Computed values

thallous oxide (Tl2O) (space group R-3m) by BEEF-vdW, with its ensemble's spread => formation energy -0.6 eV/atom [measured: formation enthalpy = -178.7 kJ/mol (298 K)]
barium zinc pyrophosphate (BaZnP2O7) (space group P-1) by DFT-LDA => formation energy -2.7 eV/atom
PtPb (space group P63/mmc) by GGA-PBEsol => formation energy -0.2 eV/atom [measured: formation enthalpy = -69.39 kJ/mol (high-temperature direct synthesis calorimetry)]
phenakite-type lithium tetrafluoroberyllate by GGA-PBEsol => formation energy -3.1 eV/atom [measured: formation enthalpy = -2272.7 kJ/mol, or -3.365 eV/atom (hexagonal, 298 K)]
intermetallic Sc2Co (space group I4/mcm) by BEEF-vdW => formation energy -0.2 eV/atom [measured: formation enthalpy = -80.2 kJ/mol (give or take 0.02, by direct synthesis calorimetry)]
hafnium tin carbide MAX phase by OFR2 => formation energy -0.8 eV/atom
phosphoric acid (H3PO4) (space group P21/c) by PET-MAD (a learned potential that was trained on r2SCAN), at its own relaxed structure and not DFT's => formation energy -1.6 eV/atom [measured: formation enthalpy = -1279 kJ/mol (298.15 K)]
1T-titanium ditelluride by r2SCAN meta-GGA => formation energy -0.8 eV/atom [measured: formation enthalpy = -50.9 kcal/mol]